DFT results

RbBiSTe [R3m] / r²SCAN / volume: 33.7 Å³/atom
YRh2Sn [I4/mmm] / r²SCAN+SOC / density of states within about 0.2 eV of the Fermi level: 0.383 states/eV per atom / mean Fermi velocity: 5.614 10⁵ m/s
Pb2CaAsBr2Cl [P4/mmm] / PET-OMAD-S (machine-learned potential) (remark: without LO-TO splitting) / highest zone-center phonon frequency: 152 cm-1
YTaAs [I4/mmm] / PBEsol / highest zone-centre vibration of the computed cell: 225.4 cm⁻¹
CuS [Pmmn] / OFR2 / density of states within about 0.2 eV of the Fermi level: 0.937 states/eV per atom / mean Fermi velocity: 3.351 10⁵ m/s
Hf2ZrTiO8 [Cmm2], -1.2% biaxial strain in the (001) plane / r²SCAN / energy relative to the unstrained cell: 4.181 meV/atom / mean in-plane stress, positive in tension: -4.684 GPa
MgCu2In2S5 [Cm], +4.5% equibiaxial strain in (010) / PBEsol / lowest optical phonon at the zone centre (negative if imaginary): 49.99 cm⁻¹
KAuTe [P63/mmc] / PBEsol / formation energy: -0.62 eV/atom
HfPd5 [Cmmm], at the lattice parameters of VPd5 / PBEsol+SOC / density of states within about 0.2 eV of the Fermi level: 0.462 states/eV per atom
Y6Co4NiPd [I4/mmm], +2.4% axial strain along [100] at fixed cross-section / r²SCAN / mean distance to the nearest neighbour: 2.930 Å / shortest distance from Pd to its first shell of neighbours: 2.972 Å / longest distance from Pd to its first shell of neighbours: 3.016 Å
Au3AlRh2S6 [C2/m] / r²SCAN / mean distance from Rh to its 6 nearest neighbours: 2.367 Å / mean distance from Al to its 6 nearest neighbours: 2.395 Å
Cs2CdZrO4 [I-4] / LDA / mean electron effective mass: 0.50 m_e
NbSnS2Se2 [P-3m1] / rVV10 / bulk modulus: 41 GPa
LuScTi4Co6 [I4/mmm] / r²SCAN+rVV10 / density of states within about 0.4 eV of the Fermi level: 0.436 states/eV per atom / spin polarisation near the Fermi level: 63.25 % / largest spin moment on one atom: 1.305 μB / energy of mixing from ScTi2Co3 and LuTi2Co3 in the P4/mmm structure: -60.27 meV/atom
RbAlSi [P-6m2] / AM05 / hole mass (harmonic mean over directions): 0.257 m_e
Cu5In [P-62m] / r²SCAN / formation energy: 0.02 eV/atom
BaPt4In [F-43m] / r²SCAN+SOC / formation energy: -0.55 eV/atom
SrCdCu4O6 [Pmm2], +2.4% biaxial strain in the (001) plane / AM05+U / density of states within about 0.4 eV of the Fermi level: 0.302 states/eV per atom
SrZnO2 [R-3m], 3 GPa / HSE06 / lattice constant a: 3.739 Å / lattice constant c: 17.89 Å / density: 4.255 g/cm³ / mean distance to the nearest neighbour: 1.926 Å / shortest distance from Zn to its first shell of neighbours: 1.737 Å / longest distance from Zn to its first shell of neighbours: 1.737 Å
Hf3TiCN3 [Pm-3m] / PET-OMAD-S (machine-learned potential) / longitudinal speed of sound in a polycrystal: 6.274 km/s / transverse speed of sound in a polycrystal: 3.729 km/s / elastic Debye temperature: 550.1 K
Pb2TiF8 [C2/m] / LDA / bulk modulus: 83 GPa
MgZr3 [I4/mmm], -1.5% equibiaxial strain in (001) / PBEsol / mean Fermi velocity: 2.828 10⁵ m/s / energy relative to the unstrained cell: 4.992 meV/atom / mean in-plane stress, positive in tension: -2.456 GPa
TaIr5Al4 [P4/mmm] / HSE06 / density of states within about 0.2 eV of the Fermi level: 0.167 states/eV per atom
In2NAs [P-4m2] / HSE06 / calculated band gap: 0.00 eV
ordered Zn0.25Hg0.75S [I-42m] / MACE-MPA-0 (machine-learned potential) / lowest optical phonon at the zone centre (negative if imaginary): 29.68 cm⁻¹
ordered In0.4Al0.6As0.8Sb0.2 [R3m] / r²SCAN / mean electron effective mass: 0.08 m_e
CsHgBrICl [P21/m] / PBEsol (remark: doubtful: the cell and its end members may not have kept one structure) / energy of mixing from CsHgBrI2 and CsHgBrCl2 in the P21/m structure: -1.106 meV/atom
TiNiSi2 [P4/nmm] / HSE06 / bulk modulus: 145 GPa
beta-TeO3, -0.8% equibiaxial strain in (10-10) / PBEsol / static dielectric constant: 14.5
chalcopyrite CuAlTe2 / HISS / calculated band gap: 2.60 eV; vs measured: band gap = 2.06 eV
ordered Mg0.5Cd0.5Se0.5Te0.25S0.25 [P1] / r²SCAN+D3(BJ) / formation energy: -1.05 eV/atom
Nb2CSi [Pmn21] / PET-OMat-S (machine-learned potential) / shear modulus (Hill average): 96.32 GPa / Young's modulus (Hill average): 242.0 GPa / Poisson's ratio (Hill average): 0.256 / longitudinal speed of sound in a polycrystal: 6.700 km/s / transverse speed of sound in a polycrystal: 3.836 km/s / elastic Debye temperature: 522.4 K